We ran r2SCAN on Sr3CdIrO6 [R-3c] and found that its formation enthalpy is -2.22 eV per atom.

When cryolite-type Na3ScF6 is calculated with r2SCAN, the D_calc is 2.96 g/cm³, the E_hull (compound itself excluded from the hull) is -19 meV/atom and the crystal binding energy relative to isolated atoms is 4.77 eV per atom. When Na3ScF6 (P21/c) is measured, the density is 2.87 g/cm³ (β, X-ray density, X-ray diffraction).

We ran r2SCAN on Fe2CoGe [F-43m] and found that its formation enthalpy is -0.10 eV per atom.

We ran HSE06 on Ba3NbAs3O [Pnma] and found that its computed band-gap energy is 1.60 eV.

We ran r2SCAN+DMFT at 600 K with a fixed double counting, paramagnetic, with an assumed rate for phonons on eta-carbide W6Fe6C and found that its DMFT-calculated specific electrical resistance at 600 K is 72 μΩ cm.

When CdP4 [P4_12_12] is calculated with r2SCAN+rVV10, the D_calc is 3.85 g/cm³ and the crystal binding energy relative to isolated atoms is 3.23 eV per atom. In the lab, CdP4 (monoclinic, P21/c) shows a density of 3.9 g/cm³.

We ran r2SCAN on CaVO2 [I4_1/amd] and found that its volume per atom is 11.7 A^3/atom.

When FeGeSi30 [P1] is calculated with r2SCAN, the rigidity modulus is 64 GPa and the Young's modulus of elasticity is 156 GPa.

When CaGd2Te4 [P2/m] is calculated with r2SCAN+rVV10, the Λ50 at 300 K (phonon BTE, r2SCAN) is 29.6 nm and the four-phonon scattering rate of heat-carrying phonons normalized to their total rate at 300 K (Boltzmann equation, r2SCAN functional) is 7.9 %.

When GdFe5Si3 [P4/mmm] is calculated with r2SCAN, the maximum local magnetic moment is 7.13 μ_B, the magnetization is 0.45 T, the Fermi-level spin polarization magnitude is 25 % and the E(lowest non-FM order) − E(FM) is -13 meV per magnetic atom.

We ran G0W0 with spin-orbit coupling on Nb2As4O11 [P-1] and found that its computed band-gap energy is 4.67 eV.

When Sr3Nd4O9 [Cc] is calculated with r2SCAN+rVV10 (remark: 4f moments left out), the net spin moment is 0.00 Bohr magnetons per atom.

We ran r2SCAN on Sc6N5 [C2/m] and found that its r2SCAN-calculated λ × mean-squared phonon energy is 467 meV² and its electron-phonon-coupling-weighted log-average phonon energy is 45.8 meV.

We ran r2SCAN with independent particles and G0W0's gap on rock-salt CaO [Fm-3m] (gap: G0W0, wavelength: 589, thickness: 500) and found that its difference in optical absorption threshold between polarizations is 0.00 eV, its optical absorption coefficient α at 589 nm is 0.00 per μm, its theoretical maximum solar cell efficiency for a film 500 nm thick is 0.0 %, its ε∞ (IPA) is 3.08 and its Abbe number Vd is 58.0. Experimentally, CaO (Fm-3m) has an electronic permittivity of 3.27.

When a (112) slab of Ca2Cd5 [Ibam] is calculated with r2SCAN, the vacuum work function is 3.49 eV.

When SrZn2O3 [Cmc21] is calculated with r2SCAN0 (remark: without LO-TO splitting), the highest-frequency Γ mode without LO–TO splitting is 597 cm-1.

When Li5TaO5 [C2/m] is calculated with HSE06, the computed band-gap energy is 5.40 eV.

When HgCdTe2 [R3m] (temperature: 300) is calculated with HSE06, the largest eigenvalue of the κl tensor at 300 K (HSE06 + BTE) is 1.96 W m-1 K-1, the average isotopically pure lattice thermal conductivity at 300 K (BTE, HSE06) is 1.89 W m-1 K-1, the Γ_4ph/Γ_total of heat-carrying modes (300 K, BTE, HSE06) is 33.0 %, the MFP below which phonons contribute 50% of κ_lat at 300 K (HSE06, BTE) is 58.2 nm, the κ_lat (a axis, 300 K, HSE06 BTE) is 1.96 W m-1 K-1 and the κL along b at 300 K (BTE, HSE06) is 1.96 W m-1 K-1.

When Sc4NiPt2 [I4/mmm] is calculated with r2SCAN (remark: the magnetic order is undecided), the maximum local magnetic moment is 0.36 μ_B, the magnetization is 0.00 T, the Fermi-level spin polarization magnitude is 0.00 % and the E(lowest non-FM order) − E(FM) is -2 meV per magnetic atom.

When a (001) slab of Ti5Ru3 [P4/mmm] is calculated with r2SCAN, the surface formation energy is 1.96 J/m^2.

We ran r2SCAN on Zn3Al2S6 [R3] and found that its aa component of the lattice thermal conductivity tensor at 300 K (BTE with r2SCAN force constants) is 11.44 W m-1 K-1, its κph(300 K) parallel to b from the Peierls–Boltzmann equation at the r²SCAN level is 11.44 W m-1 K-1, its phonon thermal conductivity along the c axis at 300 K from r2SCAN Boltzmann transport calculations is 10.64 W m-1 K-1, its Λ50 at 300 K (phonon BTE, r2SCAN) is 229.5 nm, its κL (avg., isotopically pure, 300 K, r2SCAN-BTE) is 11.41 W m-1 K-1 and its four-phonon scattering rate of heat-carrying phonons normalized to their total rate at 300 K (Boltzmann equation, r2SCAN functional) is 9.1 %.

When Mg2CdSe3 [Cmc2_1] is calculated with r2SCAN, the computed minimum direct energy gap is 2.56 eV.

We ran r2SCAN+rVV10 on Ag2BeSiS4 [Pc] and found that its static εr is 8.2.

We ran Ziman's formula (on r2SCAN's electron-phonon coupling, with PBEsol's spin-orbit correction) on HfIrAl5 [P4/mmm] and found that its relative temperature coefficient of the electron-phonon resistivity, d(ln ρ)/dT, at 300 K is 0.373 % per K.

We ran r2SCAN on ZnHfTe [P4/nmm] and found that its formation enthalpy is -0.35 eV per atom.

We ran PBEsol, with HSE06's band energies on zinc-blende MgS (carriers: both) and found that its electron mobility μe along the most favorable axis, from full electron–phonon matrix elements is 230 cm2/V·s, its electron mobility weighted by the density-of-states effective mass to the power 3/2 is 31 cm2/V·s, its electron momentum relaxation time is 36 fs, its thermopower magnitude at an electron density of 10¹⁸ cm⁻³ from the same model is 280 μV/K, its percentage of n-type resistivity due to acoustic-phonon scattering, rounded to the nearest 5% is 15 % and its HSE06 electron DOS effective mass is 0.27 mₑ.

We ran isotropic Eliashberg theory in r2SCAN on Rh4ZnSi2 [C2/m] and found that its Tc (isotropic Migdal–Eliashberg) is 0.0 K.

We ran r2SCAN on a (11-20) slab of CdZn3O4 [P3m1] and found that its ionization energy is 5.88 eV.

When Cs2In4O7 [P-31m] is calculated with r2SCAN+rVV10, the D_calc is 6.63 g/cm³, the E_hull (compound itself excluded from the hull) is 18 meV/atom and the crystal binding energy relative to isolated atoms is 4.28 eV per atom.

We ran r2SCAN on Hf2Ti2N3 [C2/m] and found that its net spin moment is 0.00 Bohr magnetons per atom.

When Ti2Zn3Al3 [Pmmm] is calculated with r2SCAN, the net spin moment is 0.00 Bohr magnetons per atom.

We ran r2SCAN on the (10-10) surface of Hf5CuPb3 [P63/mcm] and found that its surface formation energy is 1.25 J/m^2.